Calculated properties

| formula | symmetry | system | theory | result | experimental value |
|---|---|---|---|---|---|
| CaAl2HfO6 | Imm2 | +2.4% uniaxial strain along [100], other dimensions held | PET-OMAD-S (machine-learned potential) | energy relative to the unstrained cell 5.443 meV/atom; uniaxial stress, positive in tension 7.148 GPa | - |
| LaRu3Si2 | P6/mmm | - | DFT (PBE) | density of states within about 0.2 eV of the Fermi level 1.001 states/eV per atom | - |
| alpha-tin monoxide | P4/nmm | -1.2% biaxial strain in the (001) plane | optB88-vdW | volume 19 Å³/atom | unstrained SnO (P4/nmm): volume = 17.48 Å³/atom (diffraction) |
| Zr2Ag | I4/mmm | +2% uniaxial strain along [100] | MACE-MPA-0 (machine-learned potential) | volume 22 Å³/atom | unstrained Zr2Ag (I4/mmm): volume = 21.08 Å³/atom (diffraction) |